According to HSE06, Li substituting for Cd (site 1 of 5) in Cd5ZnS6 (Pm) (1 in 20) has a substitution energy of 0.86 eV.

At the r2SCAN+rVV10 level, a neutral missing Sn atom in SnHfMg2O6 (R3) (40-atom cell) shows a net spin moment of the cell of 4 μB and a largest spin moment on one atom of 0.732 μB.

At the r2SCAN level, CrKS2 (P-3m1) shows a volume of 20.6 Å³ per atom. As measured, CrKS2 (R-3m) has a volume of 19.99 Å³/atom (diffraction).

At the PBEsol level, ZnSe (P42/mnm) (remark: doubtful: the k-mesh, or the interpolation on it, may be too coarse) shows a reflectance at 589 nm of 23.30 %, a refractive index at 589 nm of 2.844 and an extinction coefficient at 589 nm of 0.235. Measurements on ZnSe (phase not stated) find a refractive index of 2.66 (single crystal, at 550 nm, cubic).

According to PBEsol, Fe replacing Mn (12-fold site) in Mn2Ge (I4/mmm) (25% Fe) has a lattice constant a of 3.521 Å, a lattice constant c of 12.35 Å, a mean distance from the doped site to its 12 nearest neighbours of 2.549 Å and a change in volume per atom of 0.825 %.

At the MS-B86bl level, IrRu3(1 0 0) (Pmmn) (6.4 Å film) shows a surface energy of 2.84 J/m².

According to PBEsol, a neutral missing As atom (site 2 of 2) in Y6As3TeS2 (C2/m) (36-atom cell) (remark: doubtful: it relaxed to a cell whose proportions differ from the given one's by over 8%) has a density of states within about 0.4 eV of the Fermi level of 0.364 states/eV per atom.

According to LAK, the (100) surface of GaAlSb2 (Pmn21) (8.7 Å film) (remark: doubtful: it includes the strain energy of another functional's geometry) has a surface energy of 0.54 J/m².

According to HSE06, a neutral Zr vacancy in Zr2Co6B (Fm-3m) (36-atom cell) has a density of states within about 0.4 eV of the Fermi level of 0.247 states/eV per atom, a spin polarisation near the Fermi level of -33.64 %, a net spin moment of the cell of 25.47 μB and a largest spin moment on one atom of 1.608 μB.

According to HSE06, Cr3Zn2O8(1 0 0) (C2/m) (9.5 Å film) has an ionization energy of 7.12 eV.

At the r2SCAN+D3(BJ)-ATM level, Li2RbF3(1 0 0) (I4/mmm) (7.7 Å film) shows an electron affinity of 0.50 eV.

At the HSEsol level, Cu3YP2(0 0 1) (C2/m) (12.7 Å film) (remark: doubtful: it includes the strain energy of another functional's geometry) shows a surface energy of 1.08 J/m².